DFT results

- AsSeCl [No. 156], +1.5% biaxial strain in the (0001) plane: r2SCAN+D4 mean atomic volume 24.6 Å³/atom
- cesium hexafluorobromate [No. 166], +0.75% biaxial strain in the (11-20) plane: DFT-LDA (remark: without LO-TO splitting) highest phonon wavenumber at q = 0 (without LO–TO splitting) 551 cm⁻¹ [experiment: unstrained CsBrF6 (R-3): highest zone-centre phonon 562 cm⁻¹ (powder, Raman)]
- MnBeZn2O4 [I-42m], -2.4% uniaxial strain along [110], other dimensions held: HSE06 hybrid DFT min. optical phonon freq. at Γ (imag. as negative) 148.9 cm⁻¹
- ordered AlAs0.2Sb0.8 [No. 82], at 1.5 GPa: PET-OMat-S+D3(BJ) (machine-learned potential) mean atomic volume 27.0 Å³/atom
- In2Sc2GaN5 [No. 12]: HSE06 hybrid DFT computed minimum direct energy gap 2.677 eV
- ordered AlAs0.4Sb0.6 [No. 166]: DFT (PBEsol) mean atomic volume 21.0 Å³/atom
- NiIrMo2 [No. 47]: r2SCAN meta-GGA electron-phonon coupling constant λ 0.491, electron mean free path at room temperature 6.758 nm
- Sc2Sr2O5 [No. 12]: DFT (PBEsol) computed energy gap 3.58 eV